Simulation summary

Hf2TiZrO8 in I-4 by PBEsol+U => volume 10.8 Å³ per atom
Ag3 Ge1 Te4 in Pmn21, No. 31 by GGA-PBEsol => volume 29.9 Å³ per atom
Sr2MgSn in Fm-3m by PET-MAD-S 1.6 (machine-learned potential) => volume 33.7 Å³ per atom
Bi1 In2 Te1 in Cmcm, No. 63 by GGA-PBEsol => volume 32.2 Å³ per atom
BaSnF6 in R-3m by HSE06 => volume 15.4 Å³ per atom
TaMo in P4/nmm by EAM (force field) => volume 16.7 Å³ per atom
Mg1 Pd2 Sr1 in R-3m, No. 166 by r²SCAN => volume 23.2 Å³ per atom
Ba4Mo2S7O in C2/m by PET-MAD-S 1.6 (machine-learned potential) => volume 23.4 Å³ per atom
Y2ScAlO6 in P21/c by HSE06 => volume 11.2 Å³ per atom
Ag1 Cu5 in Cmmm, No. 65 by r2SCAN+SOC => volume 12.4 Å³ per atom
B2 LiTl by GGA-PBEsol => volume 20.0 Å³ per atom; vs experiment: volume = 20.32 Å³/atom (diffraction)
Fe1 La4 Ni1 O8 in C2/m, No. 12 by GGA-PBEsol => volume 13.3 Å³ per atom